Relaxed structures from a DFT study of interstitial Cu in La2O3 (Ia-3)

They can include metastable forms and reference structures, such as a clean host or a free molecule. Learned potentials proposed many of the starting structures, and made any amorphous part.

A periodic cell (CuLa32O48, net moment 1 μB), relaxed in DD-RSH-CAM:
81
Lattice="0 0 -11.3787 0 11.3787 0 11.3787 0 0" pbc="T T T"
La 8.612 2.574 -11.336
La 11.317 5.638 -11.335
O 7.189 4.219 -10.31
O 9.779 9.902 -10.253
O 4.174 1.471 -10.243
O 1.583 7.19 -10.207
O 1.243 4.143 -9.918
O 6.853 7.253 -9.937
O 4.566 9.807 -9.93
O 7.226 1.198 -9.825
O 10.474 1.371 -9.837
O 4.227 4.539 -9.82
O 9.907 6.923 -9.8
O 1.455 10.267 -9.799
La 5.714 2.88 -8.918
La 11.368 8.506 -8.883
Cu 0.501 0.314 -8.825
La 8.238 5.638 -8.616
La 2.532 5.717 -8.555
La 3.35 11.372 -8.547
La 8.858 11.376 -8.537
La 11.277 3.064 -8.244
La 5.741 8.507 -8.201
O 1.461 1.127 -7.335
O 4.246 6.87 -7.285
O 7.177 10.217 -7.277
O 4.55 1.58 -7.182
O 6.858 4.123 -7.192
O 9.89 4.644 -7.163
O 1.181 7.296 -7.157
O 10.246 9.852 -7.171
O 9.775 1.521 -6.868
O 1.568 4.251 -6.877
O 7.288 7.171 -6.851
O 4.169 9.915 -6.854
La 5.723 0.016 -5.69
La 11.353 0.046 -5.656
La 2.853 2.529 -5.735
La 8.53 3.222 -5.694
La 0.016 5.726 -5.672
La 5.703 5.707 -5.713
La 2.862 8.22 -5.703
La 8.548 8.876 -5.702
O 4.091 4.229 -4.559
O 1.584 9.945 -4.553
O 7.27 1.486 -4.53
O 9.815 7.186 -4.525
O 1.192 1.617 -4.271
O 10.226 4.133 -4.232
O 4.532 7.28 -4.241
O 6.874 9.814 -4.246
O 4.238 1.182 -4.142
O 7.14 4.545 -4.123
O 1.485 6.883 -4.109
O 9.929 10.245 -4.099
La 5.69 2.869 -3.19
La 0.016 8.524 -3.197
La 2.546 0.013 -2.888
La 8.188 0.039 -2.863
La 3.175 5.699 -2.854
La 8.866 5.709 -2.859
La 0.013 2.88 -2.541
La 5.695 8.548 -2.534
O 9.911 1.197 -1.602
O 1.458 4.513 -1.585
O 7.134 6.873 -1.612
O 4.252 10.24 -1.599
O 6.872 1.626 -1.471
O 4.495 4.12 -1.49
O 10.198 7.28 -1.474
O 1.217 9.761 -1.508
O 1.576 1.437 -1.22
O 9.786 4.228 -1.245
O 4.091 7.186 -1.188
O 7.289 9.941 -1.199
La 11.321 11.296 -0.2
La 5.739 0.032 -0.045
La 2.835 3.172 -0.011
La 5.673 5.695 -0.031
La 8.524 8.201 -0.018
La 2.872 8.875 -0.022

A periodic cell (CuLa32O48, charge -1), relaxed in DD-RSH-CAM:
81
Lattice="0 0 -11.3787 0 11.3787 0 11.3787 0 0" pbc="T T T"
La 2.866 8.871 -11.373
La 5.715 11.352 -11.353
O 9.939 9.919 -10.392
O 4.119 1.444 -10.212
O 7.272 4.181 -10.217
O 1.597 7.153 -10.225
O 10.226 1.595 -9.913
O 1.169 4.097 -9.929
O 9.92 6.679 -9.937
O 6.678 7.127 -9.92
O 4.535 9.8 -9.89
O 7.177 1.152 -9.8
O 4.22 4.486 -9.794
O 1.506 10.219 -9.796
La 5.693 2.821 -8.871
La 0.017 8.528 -8.899
La 3.181 0.007 -8.519
La 8.899 0.011 -8.537
La 2.507 5.681 -8.548
La 8.164 5.67 -8.527
Cu 8.538 8.524 -8.545
La 11.373 2.864 -8.196
La 5.676 8.54 -8.165
O 1.468 1.201 -7.273
O 9.89 4.534 -7.268
O 4.182 6.847 -7.271
O 6.841 4.09 -7.153
O 1.154 7.266 -7.176
O 4.518 1.59 -7.138
O 10.396 9.941 -7.146
O 7.144 10.396 -7.126
O 1.569 4.243 -6.855
O 9.796 1.505 -6.848
O 4.09 9.914 -6.841
O 7.127 7.145 -6.672
La 0.004 0.039 -5.68
La 2.844 2.525 -5.685
La 8.519 3.18 -5.682
La 5.648 5.679 -5.684
La 11.353 5.713 -5.714
La 2.824 8.195 -5.693
La 8.539 8.899 -5.678
La 5.679 0.004 -5.647
O 7.273 1.469 -4.488
O 4.074 4.218 -4.493
O 9.801 7.176 -4.536
O 1.591 9.928 -4.518
O 1.194 1.613 -4.217
O 10.213 4.117 -4.243
O 4.488 7.272 -4.219
O 6.848 9.795 -4.183
O 4.217 1.195 -4.074
O 7.139 4.518 -4.097
O 1.444 6.853 -4.119
O 9.914 10.225 -4.091
La 5.685 2.844 -3.162
La 0.007 8.548 -3.183
La 8.872 5.693 -2.866
La 2.525 0.004 -2.844
La 3.162 5.684 -2.843
La 8.195 11.372 -2.825
La 0.004 2.843 -2.524
La 5.681 8.519 -2.507
O 9.928 1.168 -1.591
O 1.47 4.495 -1.612
O 7.153 6.841 -1.598
O 4.243 10.213 -1.569
O 4.495 4.076 -1.469
O 10.219 7.271 -1.506
O 1.2 9.793 -1.468
O 6.855 1.569 -1.444
O 1.613 1.469 -1.192
O 9.794 4.219 -1.199
O 4.098 7.138 -1.168
O 7.268 9.89 -1.155
La 0.038 0.007 -0.004
La 8.548 2.505 -0.006
La 2.844 3.163 -0.003
La 5.685 5.649 -0.006
La 0.007 5.684 -0.037
La 8.529 8.166 -0.019

A periodic cell (CuLa32O48, charge -2, net moment 1 μB), relaxed in DD-RSH-CAM:
81
Lattice="0 0 -11.3787 0 11.3787 0 11.3787 0 0" pbc="T T T"
La 0.041 0.003 -11.377
La 8.505 8.183 -11.367
La 2.855 8.87 -11.366
La 5.754 11.311 -11.313
O 9.98 9.888 -10.423
O 4.13 1.437 -10.204
O 7.27 4.178 -10.236
O 1.593 7.144 -10.225
O 9.89 6.645 -9.98
O 10.225 1.592 -9.922
O 1.174 4.083 -9.933
O 6.643 7.085 -9.887
O 4.5 9.79 -9.886
O 7.18 1.188 -9.792
O 4.216 4.478 -9.797
O 1.509 10.236 -9.797
La 5.701 2.833 -8.869
La 11.367 8.504 -8.882
La 8.883 11.365 -8.562
La 3.177 0.006 -8.519
La 2.512 5.681 -8.547
La 8.184 5.699 -8.505
Cu 8.534 8.532 -8.534
La 11.365 2.854 -8.197
La 5.7 8.562 -8.184
O 1.473 1.209 -7.27
O 9.886 4.498 -7.275
O 4.18 6.83 -7.27
O 1.19 7.276 -7.18
O 10.424 9.981 -7.179
O 4.515 1.604 -7.133
O 6.842 4.095 -7.144
O 7.177 10.423 -7.087
O 1.558 4.25 -6.863
O 9.797 1.508 -6.831
O 4.095 9.922 -6.842
O 7.087 7.178 -6.643
La 11.312 5.755 -5.755
La 11.377 0.04 -5.685
La 2.839 2.536 -5.684
La 8.52 3.176 -5.682
La 5.647 5.685 -5.69
La 2.834 8.196 -5.7
La 8.562 8.882 -5.701
La 5.685 11.376 -5.647
O 7.269 1.472 -4.479
O 4.069 4.217 -4.488
O 9.791 7.18 -4.499
O 1.605 9.932 -4.515
O 10.204 4.129 -4.251
O 1.2 1.618 -4.217
O 4.48 7.27 -4.214
O 6.831 9.796 -4.179
O 4.217 1.201 -4.069
O 7.134 4.515 -4.084
O 1.438 6.861 -4.13
O 9.922 10.224 -4.096
La 5.684 2.839 -3.151
La 0.006 8.547 -3.178
La 8.87 5.7 -2.854
La 2.536 0.004 -2.84
La 3.151 5.683 -2.849
La 8.197 11.365 -2.834
La 0.004 2.848 -2.537
La 5.682 8.519 -2.51
O 9.933 1.172 -1.605
O 1.471 4.487 -1.619
O 7.145 6.842 -1.593
O 4.25 10.205 -1.558
O 4.488 4.069 -1.47
O 10.236 7.27 -1.509
O 1.209 9.796 -1.473
O 6.863 1.558 -1.437
O 1.619 1.47 -1.2
O 9.798 4.215 -1.209
O 4.084 7.133 -1.173
O 7.277 9.886 -1.189
La 8.548 2.511 -0.005
La 2.849 3.151 -0.004
La 5.691 5.647 -0.003
La 0.003 5.69 -0.04

A periodic cell (CuLa32O48, charge -3), relaxed in DD-RSH-CAM with forces of up to 0.12 eV/Å left:
81
Lattice="0 0 -11.3787 0 11.3787 0 11.3787 0 0" pbc="T T T"
La 5.649 5.685 -11.376
La 11.355 5.692 -11.358
La 8.537 8.19 -11.372
La 0.004 0.052 -11.316
La 2.785 3.125 -11.324
O 4.182 1.49 -10.281
O 9.748 9.916 -10.277
O 7.215 4.254 -10.221
O 1.58 7.103 -10.244
O 1.599 10.043 -9.988
O 9.954 1.828 -9.948
O 1.132 4.149 -9.905
O 6.826 7.274 -9.918
O 4.576 9.801 -9.907
O 7.103 1.151 -9.813
O 4.196 4.517 -9.792
O 9.854 6.804 -9.83
La 5.688 2.829 -8.887
La 0.029 8.599 -8.817
La 8.905 0.002 -8.532
La 2.473 5.689 -8.535
La 8.18 5.686 -8.535
Cu 0.638 11.369 -8.525
La 3.254 11.377 -8.531
La 0.023 2.78 -8.252
La 5.686 8.548 -8.182
O 4.194 6.861 -7.279
O 7.104 10.227 -7.259
O 4.576 1.579 -7.161
O 6.821 4.106 -7.151
O 9.856 4.572 -7.238
O 1.127 7.223 -7.167
O 1.6 1.347 -7.09
O 9.951 9.553 -7.125
O 7.219 7.125 -6.851
O 9.749 1.464 -6.791
O 1.583 4.277 -6.826
O 4.188 9.891 -6.788
La 2.779 8.261 -5.755
La 0.008 11.323 -5.751
La 5.705 0.01 -5.686
La 2.834 2.526 -5.653
La 8.534 3.188 -5.701
La 5.65 5.699 -5.692
La 11.358 5.682 -5.709
La 8.48 8.823 -5.654
O 7.274 1.483 -4.504
O 4.122 4.269 -4.489
O 9.779 7.116 -4.499
O 1.566 9.912 -4.481
O 1.185 1.6 -4.18
O 10.203 4.101 -4.229
O 4.523 7.288 -4.241
O 6.804 9.835 -4.19
O 4.233 1.182 -4.089
O 7.136 4.542 -4.103
O 1.454 6.858 -4.115
O 9.883 10.156 -4.08
La 5.678 2.846 -3.171
La 11.366 8.549 -3.169
La 2.479 0.001 -2.844
La 3.163 5.69 -2.848
La 8.864 5.691 -2.845
La 8.213 11.377 -2.845
La 11.365 2.833 -2.52
La 5.68 8.533 -2.521
O 9.881 1.224 -1.614
O 1.454 4.525 -1.579
O 7.135 6.838 -1.586
O 4.231 10.196 -1.601
O 6.804 1.545 -1.502
O 4.524 4.095 -1.45
O 10.207 7.275 -1.461
O 1.187 9.778 -1.51
O 1.563 1.469 -1.204
O 9.777 4.262 -1.192
O 4.12 7.111 -1.205
O 7.272 9.898 -1.185
La 8.48 2.557 -0.036
La 2.834 8.853 -0.036
La 5.702 11.371 -0.007

A periodic cell (CuLa32O48, charge +3), relaxed in HSE06:
81
Lattice="0 0 -11.3787 0 11.3787 0 11.3787 0 0" pbc="T T T"
La 2.85 3.166 -11.36
La 5.691 11.371 -11.369
O 9.811 10.048 -10.289
O 4.117 1.473 -10.212
O 7.256 4.297 -10.213
O 1.52 7.153 -10.201
O 10.197 1.659 -9.941
O 1.161 4.094 -9.906
O 4.48 9.758 -9.929
O 7.143 1.203 -9.786
O 4.232 4.575 -9.8
O 1.503 10.306 -9.841
O 7.245 7.723 -9.629
O 9.686 7.301 -9.321
La 5.66 2.856 -8.867
La 0.21 8.611 -8.848
La 8.88 0.146 -8.649
La 3.183 0.03 -8.543
La 2.487 5.662 -8.51
Cu 8.524 8.535 -8.526
La 8.168 5.548 -8.404
La 0.008 2.833 -8.185
La 5.458 8.458 -8.207
O 7.362 9.769 -7.73
O 9.801 9.348 -7.422
O 1.438 1.116 -7.251
O 9.904 4.489 -7.266
O 4.166 6.763 -7.21
O 4.506 1.598 -7.146
O 6.849 4.035 -7.112
O 1.188 7.313 -7.124
O 4.149 9.917 -6.852
O 9.791 1.393 -6.838
O 1.55 4.219 -6.841
O 7.235 7.023 -6.762
La 2.818 2.527 -5.691
La 11.357 5.701 -5.682
La 0.019 0.054 -5.607
La 5.601 0.062 -5.629
La 8.532 3.139 -5.636
La 5.647 5.627 -5.639
La 2.839 8.184 -5.63
La 8.433 8.721 -5.519
O 7.229 1.45 -4.533
O 4.06 4.185 -4.466
O 9.772 7.127 -4.453
O 1.554 9.917 -4.533
O 1.111 1.55 -4.251
O 6.776 9.821 -4.269
O 10.21 4.114 -4.216
O 4.521 7.24 -4.189
O 9.886 10.172 -4.167
O 4.22 1.123 -4.147
O 1.452 6.854 -4.097
O 7.141 4.484 -4.045
La 0.005 8.531 -3.168
La 5.668 2.834 -3.149
La 8.198 0.032 -2.863
La 3.161 5.698 -2.839
La 8.851 5.658 -2.809
La 2.509 11.373 -2.834
La 0.001 2.861 -2.523
La 5.664 8.537 -2.504
O 9.908 1.208 -1.629
O 4.218 10.216 -1.576
O 6.837 1.577 -1.459
O 1.449 4.57 -1.525
O 7.163 6.898 -1.507
O 1.148 9.832 -1.485
O 4.557 4.143 -1.421
O 10.27 7.251 -1.404
O 1.608 1.507 -1.208
O 7.275 9.943 -1.22
O 9.819 4.241 -1.139
O 4.114 7.154 -1.14
La 8.614 8.348 -0.152
La 5.651 5.64 -0.067
La 0.021 0.065 -0.032
La 8.514 2.553 -0.039
La 0.066 5.632 -0.045
La 2.829 8.886 -0.044

A periodic cell (CuLa32O48, charge +2, atomic moments summing to 0.9 μB), relaxed in r2SCAN:
81
Lattice="0 0 -11.3787 0 11.3787 0 11.3787 0 0" pbc="T T T"
O 1.61 7.154 -10.259
O 9.87 9.899 -10.257
O 4.115 1.47 -10.231
O 7.293 4.149 -10.213
O 10.264 1.565 -9.94
O 1.152 4.111 -9.932
O 6.827 7.204 -9.928
O 4.232 4.539 -9.812
O 9.912 6.848 -9.815
O 4.827 9.992 -9.818
O 1.54 10.178 -9.83
O 7.118 1.038 -9.681
La 0.033 8.493 -8.896
Cu 6.11 11.053 -8.899
La 5.654 2.909 -8.847
La 2.496 5.658 -8.551
La 8.236 5.65 -8.558
La 9.083 11.375 -8.55
La 3.117 0.02 -8.518
La 0.025 2.863 -8.207
La 5.65 8.293 -8.182
O 7.092 10.313 -7.48
O 1.473 1.161 -7.274
O 9.922 4.514 -7.285
O 4.207 6.747 -7.252
O 4.559 1.528 -7.172
O 6.853 4.106 -7.154
O 1.161 7.248 -7.172
O 10.239 9.782 -7.171
O 1.591 4.204 -6.854
O 7.272 7.165 -6.874
O 4.1 9.859 -6.887
O 9.851 1.46 -6.846
La 2.852 2.518 -5.693
La 8.545 3.148 -5.702
La 0 5.672 -5.698
La 5.699 5.653 -5.655
La 2.828 8.177 -5.691
La 8.585 8.828 -5.702
La 0.029 11.371 -5.678
La 5.644 11.347 -5.639
O 7.27 1.427 -4.553
O 9.774 7.157 -4.556
O 4.113 4.208 -4.533
O 1.587 9.897 -4.54
O 6.888 9.755 -4.298
O 1.185 1.578 -4.246
O 10.217 4.096 -4.236
O 4.527 7.254 -4.235
O 4.241 1.133 -4.095
O 7.162 4.513 -4.109
O 1.45 6.831 -4.108
O 9.933 10.193 -4.13
La 5.704 2.856 -3.207
La 0.002 8.505 -3.175
La 8.866 5.678 -2.852
La 2.5 11.358 -2.885
La 8.257 11.367 -2.893
La 3.167 5.677 -2.847
La 5.713 8.492 -2.557
La 0.015 2.841 -2.544
O 9.951 1.139 -1.606
O 1.453 4.522 -1.598
O 7.161 6.851 -1.599
O 4.216 10.178 -1.629
O 6.915 1.638 -1.489
O 4.523 4.067 -1.482
O 10.188 7.279 -1.47
O 1.214 9.727 -1.461
O 1.617 1.437 -1.191
O 9.788 4.199 -1.159
O 4.126 7.14 -1.16
O 7.241 9.961 -1.213
La 5.597 0.118 -0.311
La 8.603 2.516 -0.026
La 2.828 3.172 -0.015
La 5.715 5.636 -0.048
La 11.374 5.696 -0.025
La 8.512 8.226 -0.003
La 2.86 8.835 -0.032
La 0.05 11.353 -0.048
